Crystal & Symmetry & Case & Method & Remark & Result & observed \\
\hline
Heusler TiCo$_2$Sn & - & - & LAK & doubtful & density of states within about 0.2 eV of the Fermi energy 0.185 states/eV per atom & - \\
ZrCoAuIn & P4mm, No. 99 & - & DFT-PBE & - & density of states within about 0.2 eV of the Fermi energy 0.635 states/eV per atom; average electron speed at the Fermi level 3.525 10⁵ m/s & - \\
TaMoSe$_3$Te & - & sheet, isotropic in-plane strain of +2% & DFT (LDA) & - & density of states within about 0.2 eV of the Fermi energy 0.576 states/eV per atom; total energy per atom referenced to zero strain 7.773 meV/atom; average in-plane stress (tensile positive) 2.195 N/m & - \\
ZrTiSiGe & Pmmm & - & PW91 & - & density of states within about 0.2 eV of the Fermi energy 0.525 states/eV per atom & - \\
CSi$_2$ & P3m1, No. 156 & - & DFT-PBEsol & - & density of states within about 0.2 eV of the Fermi energy 0.202 states/eV per atom & - \\
In$_2$SbF & P$\bar{6}$m2, No. 187 & at 1 GPa & rev-vdW-DF2 & doubtful & density of states within about 0.2 eV of the Fermi energy 0.411 states/eV per atom & - \\
Mn$_3$Ga & Pm, No. 6 & biaxially strained by +0.75% in the (001) plane & DFT-PBEsol & - & density of states within about 0.2 eV of the Fermi energy 0.978 states/eV per atom; largest atomic spin magnetic moment 2.366 Bohr magnetons; total energy per atom referenced to zero strain 1.060 meV/atom; average of the two in-plane principal stresses (tension taken as positive) 2.524 GPa & unstrained Mn3Ga (I4/mmm): ordered moment 2 μB (powder, for Mn, neutron diffraction) \\
Au$_2$Cu$_2$InSn & I4mm, No. 107 & sheared by +2.25% between the [110] and [001] axes & DFT-PBE & - & density of states within about 0.2 eV of the Fermi energy 0.313 states/eV per atom; total energy per atom referenced to zero strain 0.998 meV/atom; shearing stress 0.714 GPa & - \\
NaBi & P4/mmm & at 0.5 GPa & DFT-r2SCAN & - & density of states within about 0.2 eV of the Fermi energy 0.333 states/eV per atom; average electron speed at the Fermi level 11.54 10⁵ m/s & - \\
ZrWGe2Si2 & C2 & - & rSCAN & - & density of states within about 0.2 eV of the Fermi energy 0.204 states/eV per atom & - \\
Ni4SiGe3 & Pm & +2% biaxial strain in the (001) plane, other dimensions held & DFT-r2SCAN & - & density of states within about 0.2 eV of the Fermi energy 0.294 states/eV per atom; total energy per atom referenced to zero strain 11.16 meV/atom; average of the two in-plane principal stresses (tension taken as positive) 6.726 GPa & - \\
Ru$_5$Ni$_3$ & Pmm2, No. 25 & -3.6% biaxial strain in (001), no Poisson relaxation & DFT-PBEsol & - & density of states within about 0.2 eV of the Fermi energy 1.076 states/eV per atom; total energy per atom referenced to zero strain 79.05 meV/atom; average of the two in-plane principal stresses (tension taken as positive) -30.98 GPa & - \\
hexagonal molybdenum phosphide & - & biaxially strained by -0.75% in the (0001) plane & DFT-PBE & - & density of states within about 0.2 eV of the Fermi energy 0.388 states/eV per atom; average electron speed at the Fermi level 6.239 10⁵ m/s; total energy per atom referenced to zero strain 2.040 meV/atom; average of the two in-plane principal stresses (tension taken as positive) -2.877 GPa & - \\
TaNbN & P3m1 & - & DFT-PBE & - & density of states within about 0.2 eV of the Fermi energy 0.383 states/eV per atom; average electron speed at the Fermi level 6.327 10⁵ m/s & - \\
tetragonal BaFe2As2 & I4/mmm & +0.8% uniaxial strain along [001] & DFT-PBE & - & density of states within about 0.2 eV of the Fermi energy 0.721 states/eV per atom; total energy per atom referenced to zero strain 0.241 meV/atom; σ$_{uniaxial}$ (tensile > 0) 0.415 GPa & - \\
Pt$_5$InP & P4/mmm, No. 123 & biaxially strained by -0.5% in the (110) plane & WC & - & density of states within about 0.2 eV of the Fermi energy 0.189 states/eV per atom & - \\